Calculated properties

In experiments on unstrained InN (P63mc), the volume is 15.39 Å³/atom (diffraction). Calculations on cubic InN (biaxially strained by -1.6% in the (001) plane) with GGA-PBEsol yield a volume of 15 Å³ per atom.

Calculations on W3Mo2 in C2/m (+2% biaxial strain in the (010) plane, other dimensions held) with GGA-PBE yield a mean distance to the nearest neighbour of 2.768 Å, a shortest distance from Mo to its first shell of neighbours of 2.768 Å and a longest distance from Mo to its first shell of neighbours of 2.810 Å.

With GGA-PBE, we obtain for InAl2P2As in P3m1, trigonal a lattice constant a of 4.039 Å, a lattice constant c of 9.968 Å, a density of 3.603 g/cm³, a mean distance to the nearest neighbour of 2.450 Å, a shortest distance from In to its first shell of neighbours of 2.574 Å and a longest distance from In to its first shell of neighbours of 2.575 Å.

With GGA-PBE, we obtain for LuScO3 in P3m1 a lowest optical phonon at the zone centre (negative if imaginary) of 136.7 cm⁻¹.

With PET-OMat-S (machine-learned potential), we obtain for Ta2Zr3CN4 in Amm2 a bulk modulus of 248 GPa.

With WC, we obtain for Mg3ZnO4 in Cmmm, orthorhombic a computed band gap of 3.1 eV.

Calculations on Ge3SiO8 in C2/m (-0.8% uniaxial strain along [100]) with rigid-ion Morse (force field) yield a volume of 9 Å³ per atom.

Calculations on Li2TaNbO6 in R3, rhombohedral with GGA-PBE yield a computed smallest direct gap of 4.148 eV.